Computed values

formula & symmetry & theory & remark & result & measured \\
\hline
delafossite CuInO2 & R-3m & BLYP & the highest of several in any direction & ν$_{LO}$(Γ) 640 cm-1 & - \\
vacancy-ordered double perovskite Rb2SnBr6 & Fm-3m & HSE06+D3 & - & volume per atom 32 Å^3/atom & - \\
NH$_{4}$Cl & P-43m, #215 & r2SCAN & - & cohesive energy E$_{coh}$ 3.24 eV per atom & NH4Cl (solid, Pm-3m): cohesive energy 1780 kJ/mol (standard enthalpy of atomisation) \\
tetragonal CsAuBr3 perovskite & I4/mmm & BEEF-vdW & - & a 8.080 Å; c lattice constant 11.892 Å & a = 7.787 Å (tetragonal distorted perovskite, single crystal, 298 K, single-crystal X-ray diffraction) \\
cubic Co$_{3}$O$_{4}$ & - & BEEF-vdW & in its own antiferromagnetic order & net magnetic moment μ 0.0 μB/atom & - \\
Yb$_{2}$Ti$_{2}$O$_{7}$ & Fd-3m, #227 & r²SCAN+rVV10 & - & volume per atom 11 Å^3/atom & volume 11.48 Å³/atom (293 K, diffraction) \\
szomolnokite (FeSO$_{4}$·H$_{2}$O) & - & LAK & - & spin moment at the Fe site 3.45 μB & - \\
eulytite-type Bi$_{4}$Ge$_{3}$O$_{12}$ & - & r²SCAN+D3 & - & a 10.483 Å & a = 10.52 Å \\
Ba$_{4}$B$_{11}$O$_{20}$F & Cmc2$_{1}$, #36 & r²SCAN+D4 & - & a 18.797 Å; length of lattice vector b 10.677 Å; c lattice constant 8.611 Å & a = 18.811, b = 10.715, c = 8.603 Å (296 K, diffraction, on the paper's own axes) \\
Rb$_{4}$Ge(P$_{2}$S$_{6}$)$_{2}$ & C2/c, #15 & revPBE & it relaxed far from the starting structure & enthalpy of formation -0.7 eV per atom & - \\
MoBr$_{3}$ & Pmmn, #59 & r²SCAN+D4 & - & theoretical energy band gap 2.0 eV & - \\
YNiAl & P-62m, #189 & revPBE & - & a 7.087 Å; c lattice constant 3.863 Å & a = 7.039 Å (single crystal, single-crystal X-ray diffraction) \\
Re$_{2}$P & Pnma, #62 & MS2 & - & bulk modulus K 327 GPa & bulk modulus 304 GPa (powder) \\
NbF5 & C2/m & optB88-vdW & - & volume per atom 14 Å^3/atom & volume 14.72 Å³/atom (diffraction) \\
CuSe$_{3}$Br & Pmna, #53 & rVV10 & - & a 14.630 Å; length of lattice vector b 4.615 Å; c lattice constant 7.744 Å & a = 14.363, b = 4.488, c = 7.696 Å (diffraction, on the paper's own axes) \\
A15 V3Ga & Pm-3n & revPBE+D3 & - & enthalpy of formation -0.2 eV per atom & - \\